With PBE+D3(BJ), we obtain for a freestanding sheet of Janus SnSSe [P3m1, no. 156] (1-layer) (remark: doubtful) an electron affinity (EA) of 5.0 eV.
Calculations on the (001) facet of rock-salt PbSe (12.4-Å-thick slab) with DFT-PBE (remark: doubtful: it includes the strain energy of another functional's geometry) yield a surface formation energy of 0.2 J/m^2.
Calculations on the (111) facet of L12 MgAg3 [Pm-3m, no. 221] (7.1-Å-thick slab) with DFT (LDA) (remark: doubtful) yield an electronic DOS in a window of about ±0.2 eV centered on the Fermi energy of 0.410 states/eV per atom.
With DFT-HSE06, we obtain for hexagonal LaCl3 [P63/m] a calculated min. direct gap of 5.808 eV. In the lab, LaCl3 (P63/m) shows a band gap of 7.0 eV.
Calculations on scotlandite (PbSO3) with DFT (LDA) (remark: doubtful: it includes the strain energy of another functional's geometry) yield a heat of formation of -1.6 eV atom⁻¹. In the lab, PbSO3 (phase not stated) shows a formation enthalpy of -669.9 kJ/mol (298 K).
Calculations on the (110) facet of Ca3BN3 [P4/mmm, no. 123] (12.5-Å-thick slab) with HSE06@PBE yield a VBM depth below vacuum of 3.4 eV.
Calculations on the (010) surface of GeSi4C [Cm] (3.6 Å film) with PET-MAD-S 1.6 (machine-learned potential) yield a surface formation energy of 1.1 J/m^2.
With DFT (LDA), we obtain for a neutral Se vacancy defect (next to 1 Mg and 3 Zn) in MgZnSe2 [P3m1, no. 156] (36-site supercell, all Δμ = 0 relative to the elemental phases) (remark: doubtful: it includes the strain energy of another functional's geometry) a formation energy of 4.0 eV.
With DFT (LDA), we obtain for Cd on the Al site (next to 3 As and 1 P) in Al2PAs [R3m, no. 160] (on 1 of 14 sublattice sites) a calculated maximum gap around the Fermi energy of 1.192 eV and a calculated gap between the highest occupied and lowest unoccupied levels of 0.000 eV.
With MS2, we obtain for a film, in (100) orientation, of RbAuS (ca. 10 Å thick) an electron affinity (EA) of 2.1 eV.
With DFT-PBE, we obtain for a neutral Cu vacancy defect in chalcopyrite CuGaSe2 (32-site supercell, all Δμ = 0 relative to the elemental phases) a formation energy of 0.4 eV.
Calculations on a freestanding sheet of SnSeTe [P3m1, no. 156] (1-layer) with PBE+D3(BJ) yield a cleavage energy of 0.4 J/m^2.
With DFT-PBEsol, we obtain for wolframite InTaO4 a static dielectric constant of 18.
With rev-vdW-DF2, we obtain for a neutral W vacancy defect in WTaTe4 [P-6m2, no. 187] (24-atom supercell) an average outward relaxation of the first-neighbor shell around the defect of -0.065 angstrom and a largest displacement of a host atom of 0.154 angstrom.
With HSE06+D3(BJ), we obtain for neutral antisite Al on the P sublattice (site 7 of 8) in In3Al5P8 [Cm, no. 8] (32-atom supercell) (remark: doubtful) a calculated maximum gap around the Fermi energy of 0.400 eV, a net magnetic moment of the simulation cell (spin only) of 0.500 μB and a maximum site-projected spin moment of 0.079 μB.
Calculations on Na4Au2SbAs [Amm2, no. 38] with DFT-PBE yield an average volume per atom of 25 Å³ per atom.
Calculations on a neutral In vacancy defect (site 1 of 4) in In4Te2SeS [P3m1, no. 156] (32-atom supercell) with PBE+D3(BJ) (remark: doubtful: the moment doesn't fit the electron count, so bands are partly filled on this k-mesh) yield a net magnetic moment of the simulation cell (spin only) of 0.557 μB and a maximum site-projected spin moment of 0.035 μB.
Calculations on the (110) surface of stishovite (SiO2) [P42/mnm] (8.9 Å film) with DFT-PBEsol yield a VBM depth below vacuum of 7.7 eV. Measurements on SiO2 (amorphous) find an ionisation energy of 9.4 eV.
With DFT-PBE, we obtain for the (11-20) facet of MgZn2Te3 [P3m1, no. 156] (6.5-Å-thick slab) (remark: doubtful: it includes the strain energy of another functional's geometry) a surface formation energy of 0.3 J/m^2.
With DFT-r2SCAN, we obtain for the (001) facet of Nb2Mo3 [C2/m, no. 12] (13.7-Å-thick slab) an electronic DOS in a window of about ±0.2 eV centered on the Fermi energy of 0.737 states/eV per atom.
With SCAN, we obtain for the (111) facet of bcc Mo (4.5-Å-thick slab) a calculated VBM–CBM gap of 0.0 eV. Experiment gives bulk Mo (Im-3m) a band gap of 0 eV (a metal, no gap).
Calculations on Mg3ZnO4 [Pm-3m, no. 221] with MACE-MPA-0+D3(BJ) (machine-learned potential) yield a highest phonon frequency at q = 0 for the cell used in the calculation of 501.7 cm-1 and a MgO–ZnO mixing energy (Fm-3m endmembers as reference) of -5.294 meV/atom.
Calculations on In on the Sn site in Cu2ZnSnS4 [I-4, no. 82] (on 1 of 4 sublattice sites) with DFT-PBE yield a substitutional energy of -0.3 eV.
With PBE+D3, we obtain for Bi4Sb4Se6Te5S [Pm, no. 6] (remark: doubtful: it includes the strain energy of another functional's geometry) a Bi2Sb2Se3Te3–Bi2Sb2Se3S3 mixing energy (R3m endmembers as reference) of -3.180 meV/atom.
With PET-MAD-S 1.6 (machine-learned potential), we obtain for Sb on the Sn site in SnSi3C2Ge2 [P3m1, no. 156] (on 1 of 4 sublattice sites) a substitutional energy of 1.2 eV.
With revTPSS, we obtain for NbW2SnS8 [P-6m2, no. 187] an electronic DOS in a window of about ±0.4 eV centered on the Fermi energy of 0.234 states/eV per atom.
With PBE+D4, we obtain for the (010) facet of FeB-type LaSi [Pnma, no. 62] (7.9-Å-thick slab) an electronic DOS in a window of about ±0.2 eV centered on the Fermi energy of 0.705 states/eV per atom.
With PBE+D3(BJ), we obtain for a sheet of AgF2 [P21/c] (2 layers) an electron affinity (EA) of 7.0 eV.
Calculations on a freestanding sheet of Bi2Pd [I4/mmm, no. 139] (1-layer) with PBE+D3(BJ) yield a calculated VBM–CBM gap of 0.0 eV. In experiments on bulk Bi2Pd (I4/mmm), the band gap is 0 eV (a metal, no gap).
With DFT-PBE, we obtain for substitutional As in trigonal Se (on 1 of 27 sublattice sites) (remark: doubtful: it includes the strain energy of another functional's geometry) a substitutional energy of 0.3 eV.
With optB86b-vdW, we obtain for the (10-10) facet of ZrN [P6_3/mmc, no. 194] (5.5-Å-thick slab) an E_vac − E_F of 3.7 eV. When ZrN (Fm-3m) is measured, the work function is 3.9 eV.
Calculations on As on the O site (next to 1 Cd, 1 Mg and 2 Zn) in MgCd2ZnO4 [Pm, no. 6] (6.25% As doping) with DFT-HSE06 yield a calculated gap between the highest occupied and lowest unoccupied levels of 1.113 eV, a net magnetic moment of the simulation cell (spin only) of 1 μB and a maximum site-projected spin moment of 0.344 μB.